Computed values

Task: estimate the r2SCAN+rVV10 result for CuFeBr2I2 (space group P1) (-1% biaxial strain in the (001) plane).
Answer: mean atomic volume 31 Å3/atom

Task: estimate the r2SCAN50 result for AuInGeSe4 (space group I-4) (on the lattice of AgInGeSe4).
Answer: theoretical Eg (direct) 3.639 eV

Task: estimate the r2SCAN result for GaAl6P6Sb (space group R3m).
Answer: mean atomic volume 22 Å3/atom

Task: estimate the r2SCAN+rVV10 result for NiAg4 (space group Immm) (on the lattice of AuAg4).
Answer: density of electronic states g(E) within roughly 0.2 eV on either side of the Fermi level 0.553 states/eV per atom

Task: estimate the GFN1-xTB (tight binding) result for Si4CSn3 (space group Pmm2) (remark: without LO-TO splitting).
Answer: top zone-centre optical mode 632 cm^-1

In experiments on unstrained CdSiAs2 (I-42d), the band gap is 1.6 eV.
Q: What does HSE06 give for chalcopyrite cadmium silicon arsenide (+1% uniaxial strain along [001])?
A: The theoretical Eg (direct) is 1.479 eV, the hole effective mass mh* harmonically averaged over directions is 0.184 m_e, the E(ε) − E(0) is 0.360 meV/atom and the σ_uniaxial (tensile > 0) is 0.545 GPa.

Measurements on UIrGa5 (P4/mmm) find a volume of 17.96 Å³/atom (diffraction).
Task: estimate the SevenNet-l3i5 (machine-learned potential) result for UIrGa5 (space group P4/mmm).
Answer: mean atomic volume 18 Å3/atom

Task: estimate the r2SCAN result for Ti2FeAuCo2Al2 (space group P-4m2) (-1.5% biaxial strain in the (001) plane).
Answer: density of electronic states g(E) within roughly 0.4 eV on either side of the Fermi level 0.303 states/eV per atom and highest spin moment of any atom 1.453 Bohr magnetons

Task: estimate the HSE06 result for PbSn2Se3 (space group P-3m1).
Answer: theoretical band gap 0.0 eV

Task: estimate the SevenNet-l3i5 (machine-learned potential) result for FeCo2Ni (space group P2/m).
Answer: mean atomic volume 11 Å3/atom

In the lab, AlRh (Pm-3m) shows a density of 8.1 g/cm³ (X-ray).
Task: estimate the r2SCAN result for AlRh (space group C2/m).
Answer: mass density 7.256 g/cm3, mean nearest-neighbour (NN) spacing 2.491 Å, lattice constant a 12.26 Å, lattice constant b 4.053 Å, c lattice constant 7.005 Å and lattice parameter β (conventional cell) 121.3 deg

Task: estimate the HSE06 result for Cd3ZnSe4 (space group R3m).
Answer: electron effective mass 0.11 m_e

Task: estimate the LDA result for BaSrHgSn (space group F-43m).
Answer: mean atomic volume 32 Å3/atom

Task: estimate the r2SCAN result for LuCu2O4 (space group I4_1/a) (+2% uniaxial strain along [001]).
Answer: lattice constant a 5.542 Å, c lattice constant 9.700 Å, mass density 8.161 g/cm3, mean nearest-neighbour (NN) spacing 1.937 Å, smallest first-neighbour distance of oxygen 1.875 Å and longest O bond length in the first coordination shell 1.915 Å

Q: What does PBEsol give for NiIn4Ag (space group P4/mmm) (+1.5% biaxial strain in the (001) plane, other dimensions held)?
A: The density of electronic states g(E) within roughly 0.2 eV on either side of the Fermi level is 0.418 states/eV per atom, the E(ε) − E(0) is 4.018 meV/atom and the average of the two in-plane principal stresses (tension taken as positive) is 2.176 GPa.

Task: estimate the HSE06+D3 result for bismuth selenobromide (BiSeBr) (space group P2_1/m).
Answer: mean atomic volume 33 Å3/atom

Task: estimate the RS-DDH result for SrCu2GeS4 (space group I-42m) (on the lattice of CaCu2GeS4).
Answer: strong-absorption onset (α = 10 μm⁻¹) 3.191 eV, R at 589 nm 21.02 %, index of refraction at 589 nm 2.693, extinction coefficient κ (λ = 589 nm) 0.000, index of refraction at 193 nm 2.316 and extinction coefficient κ (λ = 193 nm) 1.270

Task: estimate the LDA result for AsTe2 (space group R-3m).
Answer: ΔEf 0.1 eV per atom

Task: estimate the TASK result for Ba2ScBiO6 (space group R-3) (remark: doubtful).
Answer: hole effective mass mh* harmonically averaged over directions 1.285 m_e

Task: estimate the r2SCAN-L result for Fe3Pt2PdNi6 (space group Pmm2) (at 2.5 GPa).
Answer: density of electronic states g(E) within roughly 0.4 eV on either side of the Fermi level 0.816 states/eV per atom, spin polarisation near the Fermi level -61.68 % and highest spin moment of any atom 3.086 Bohr magnetons

Q: What does r2SCAN give for Ba3IrO6 (space group C2/m) (-1.2% biaxial strain in the (010) plane)?
A: The mean atomic volume is 17 Å3/atom.

Task: estimate the r2SCAN result for Sr2Pt4Si3 (space group I-4m2).
Answer: index of refraction at 193 nm 1.415 and extinction coefficient κ (λ = 193 nm) 1.591

Q: What does PBEsol give for CsAlSe2 (space group Immm) (at 8 GPa)?
A: The theoretical band gap is 2.0 eV.

Task: estimate the PET-OMat-S (machine-learned potential) result for InGeP (space group P3m1) (+0.75% biaxial strain in the (0001) plane).
Answer: mean atomic volume 26 Å3/atom